First-principles data

Q: What does r²SCAN give for hcp Fe (P63/mmc) (+1.5% biaxial strain in the (11-20) plane, other dimensions held)?
A: The mean distance to the nearest neighbour is 2.410 Å, the shortest distance from Fe to its first shell of neighbours is 2.410 Å and the longest distance from Fe to its first shell of neighbours is 2.461 Å.

Task: estimate the r²SCAN result for MgGeTeO6 (P312).
Answer: calculated band gap 3.5 eV

Task: estimate the LDA result for cubic Rb₂TaCl₆ (Fm3̄m).
Answer: volume 25 Å³/atom

Q: What does PBEsol give for monoclinic LiO (C2/m) (remark: without LO-TO splitting)?
A: The highest zone-center phonon is 880 cm-1.
In the lab, LiO (P63/mmc) shows a highest zone-centre phonon of 788 cm⁻¹ (powder, Raman).

Q: What does HSE06 give for orthorhombic Ba₅SSe₄ (Immm) (uniaxial strain ∥ [010]: +2.4%)?
A: The calculated smallest direct gap is 3.021 eV.

Task: estimate the WC result for trigonal Si₅C (P3m1).
Answer: density of states within about 0.2 eV of the Fermi level 0.117 states/eV per atom

Task: estimate the r²SCAN result for hexagonal MgAlB₄ (P6/mmm).
Answer: formation energy -0.2 eV/atom

Task: estimate the EAM (force field) result for orthorhombic TaW₃Mo₄ (Pmmm) (biaxial ε∥ = -1.5%, (100) plane).
Answer: volume 16 Å³/atom

Q: What does LDA give for monoclinic TaPO (P2₁/c)?
A: The density of states within about 0.4 eV of the Fermi level is 0.390 states/eV per atom.

Task: estimate the PBEsol result for rhombohedral Hf₂CSb (R3̄m) (cell parameters taken from Ti₂CSb).
Answer: density of states within about 0.2 eV of the Fermi level 0.504 states/eV per atom, mean Fermi velocity 5.443 10⁵ m/s, Drude plasma energy (mean over directions) 5.690 eV, Drude plasma energy (in the basal plane) 6.290 eV, Drude plasma energy (along c) 4.241 eV and resistivity times mean free path, ρλ (mean over directions) 9.985 10⁻¹⁶ Ω m²

Q: What does HSE06 give for monoclinic AuSeO₃ (P2₁/m)?
A: The density of states within about 0.4 eV of the Fermi level is 0.262 states/eV per atom.

Q: What does PET-OMat-S (machine-learned potential) give for monoclinic Hg₄STe₃ (Cm) (remark: without LO-TO splitting)?
A: The highest zone-center phonon is 222 cm-1.

Task: estimate the r²SCAN result for cubic SnGe (F4̄3m) (biaxial ε∥ = -0.75%, (110) plane).
Answer: density of states within about 0.2 eV of the Fermi level 0.013 states/eV per atom, energy relative to the unstrained cell 1.391 meV/atom and mean in-plane stress, positive in tension -0.948 GPa

Q: What does PBEsol give for weberite-type La3TaO7 (Cmcm) (-3% uniaxial strain along [010], other dimensions held) (remark: without LO-TO splitting)?
A: The highest zone-center phonon is 837 cm-1.

Q: What does r²SCAN give for monoclinic Rb₂SrCd₂O₄ (C2/m) (cell parameters taken from Rb₂BaCd₂O₄)?
A: The mean distance to the nearest neighbour is 2.362 Å and the mean distance from the Sr site to its 6 nearest neighbours is 2.619 Å.

Task: estimate the PBEsol result for trigonal Sc₂YAlN₄ (P3m1) (cell parameters taken from Sc₂InAlN₄) (remark: without LO-TO splitting).
Answer: highest zone-center phonon 742 cm-1

Q: What does PBEsol give for monoclinic InAl₂GaAs₂Sb₂ (Pm) (biaxial ε∥ = -0.75%, (010) plane)?
A: The energy relative to the unstrained cell is 1.085 meV/atom and the mean in-plane stress, positive in tension is -0.860 GPa.

Q: What does HSE03+SOC give for orthorhombic WTiMo₂Te₈ (Pmm2) (at p = 1 GPa)?
A: The density of states within about 0.4 eV of the Fermi level is 0.340 states/eV per atom.

Task: estimate the r²SCAN result for orthorhombic Ga₃Al₂AsSb₄ (Imm2) (uniaxial strain ∥ [010]: -1.5%).
Answer: volume 28 Å³/atom

Task: estimate the rVV10 result for trigonal ZrW₃Se₇Te (P3m1).
Answer: formation energy -0.5 eV/atom

Task: estimate the PBEsol result for trigonal NbWMoO₉ (P3m1).
Answer: density of states within about 0.4 eV of the Fermi level 0.420 states/eV per atom and largest spin moment on one atom 0.012 μB

Task: estimate the GAM result for tetragonal Na₂CdSnTe₄ (I4̄).
Answer: volume 41 Å³/atom

Task: estimate the PBEsol result for SrLaAgSeTe2 (Cmcm).
Answer: bulk modulus 44 GPa

Task: estimate the LAK result for rhombohedral Nb₂AgC (R3̄m).
Answer: calculated band gap 0.0 eV